Simulation summary

| formula | space group | case | functional | calculated band gap [eV] | measured |
|---|---|---|---|---|---|
| Ruddlesden–Popper Sr₄Ti₃O₁₀ | - | start: r²SCAN | GW (G0W0@r2SCAN) | 3.7 | Sr4Ti3O10 (I4/mmm): band gap = 3.39 eV (film, 49.3 nm, in the basal plane, ellipsometry and reflectivity) |
| TlBiO₃ | R-3 | - | HSE06 hybrid DFT | 2.0 | - |